Computed values

According to DFT-PBEsol, PdNiCo2 (P21/m, no. 11) has a formation energy from the elements of 0.07 eV per atom.
At the DFT-r2SCAN level, Zr2Ta3CN4 (P3m1, no. 156) shows a theoretical density of 11.46 g/cm³, a mean NN distance of 2.235 angstrom, a cell parameter a of 3.024 angstrom, a c-axis lattice parameter of 14.51 angstrom and a mean bond length between the Zr site and its 6 nearest neighbours of 2.333 angstrom.
According to HSE12, CoCu2Ni2 (I4mm) has a total magnetic moment per atom of 0.74 Bohr magnetons per atom.
At the DFT-PBEsol level, FrK2AgAu2Bi2 (C2/m) (remark: doubtful) shows a hole conductivity effective mass (directional harmonic mean) of 0.253 mₑ.
At the DFT-PBEsol level, Ga3In3P5As (P3m1, no. 156) (+2% strain along [1-100], no Poisson relaxation) shows a strain energy Es of 3.453 meV per atom and a uniaxial tensile stress (negative in compression) of 2.456 GPa.
According to DFT-r2SCAN, Zn2Ag9 (C2/m, no. 12) has a V/N of 16.7 Å^3/atom.
At the OFR2 level, ZnCu2Sc (Pm-3m, no. 221) (remark: doubtful: it includes the strain energy of another functional's geometry) shows an energy relative to the Fm-3m ordering of 58.37 meV per atom.
According to PET-OMat-S+D3(BJ) (machine-learned potential), ordered Mg0.5Hg0.25Zn0.25S (I-42m, no. 121) (remark: without LO-TO splitting) has a highest phonon wavenumber at q = 0 (without LO–TO splitting) of 356 cm⁻¹.
According to DFT-HSE06, MoTi3Si4 (Pmmm, no. 47) ((001)-plane biaxial strain: -1.5%) has a density of states N(E) averaged over approximately EF ± 0.2 eV of 0.359 states/eV per atom.
According to PET-OMat-S+D3(BJ) (machine-learned potential), Ga3TeSe2 (C2/m, no. 12) has a V/N of 26.4 Å^3/atom.
According to WC, RuMnSi4 (P4/mmm, no. 123) has a density of states N(E) averaged over approximately EF ± 0.2 eV of 0.455 states/eV per atom.
At the DFT-r2SCAN level, Sn2Li2Y (P4/nmm, no. 129) (remark: doubtful: it relaxed to a cell whose proportions differ from the given one's by over 8%) shows a V/N of 22.3 Å^3/atom.
At the SOGGA level, Sn2Ga2Co3 (R-3m, no. 166) shows a density of states N(E) averaged over approximately EF ± 0.2 eV of 0.415 states/eV per atom.
According to DFT-PBEsol, IrAsTe (Pmn21, no. 31) has a K0 of 148 GPa.
According to SG4, Ru6PtNi (P4/nmm, no. 129) has a V/N of 13.2 Å^3/atom.
At the DFT-PBEsol level, Al5CoNi4 (P4/mmm, no. 123) (at the lattice parameters of Ni4AgAl5) shows a density of states N(E) averaged over approximately EF ± 0.2 eV of 0.495 states/eV per atom.
At the DFT-r2SCAN level, V2CrRh5 (Imm2) (remark: doubtful) shows a V/N of 13.5 Å^3/atom.
At the PBEsol+DMFT level, Ni3Co4Pt (Pmm2, no. 25) shows a largest local d moment surviving at long times in the paramagnet of 1.186 μ_B, an instantaneous d-shell moment (maximum over sites) of 1.727 μ_B and a quasiparticle mass renormalisation of 2.535.
According to DFT-PBEsol, Zn2GaFe3 (P4/mmm, no. 123) (remark: without LO-TO splitting) has a highest phonon wavenumber at q = 0 (without LO–TO splitting) of 270 cm⁻¹.
At the r2SCAN+D3(BJ) level, CH2ClI (Pna21, no. 33) ((001)-plane biaxial strain: +0.5%) shows a hole conductivity effective mass (directional harmonic mean) of 2.760 mₑ.
According to PBEsol+DMFT, Cu2Ni8Fe (C2/m, no. 12) has a largest local d moment surviving at long times in the paramagnet of 2.475 μ_B and an instantaneous d-shell moment (maximum over sites) of 2.719 μ_B.
At the PET-OMAD-S+D3(BJ) (machine-learned potential) level, C7H6N2 (P21, no. 4) shows a V/N of 8.9 Å^3/atom. Measurements on it find a volume of 9.55 Å³/atom (110 K, diffraction).
According to DFT-r2SCAN, ordered Ga0.25Al0.75As0.5P0.5 (Pm, no. 6) (-3% [010] uniaxial strain) has a cell parameter a of 5.635 angstrom, a cell parameter along the b axis of 3.823 angstrom, a c-axis lattice parameter of 7.887 angstrom, a theoretical density of 3.543 g/cm³, a mean NN distance of 2.377 angstrom and a smallest first-neighbour distance of aluminum of 2.361 angstrom.
At the DFT-HSE06 level, ordered NaMg0.5Hg0.5F3 (R3, no. 146) shows a theoretical direct band gap of 4.442 eV.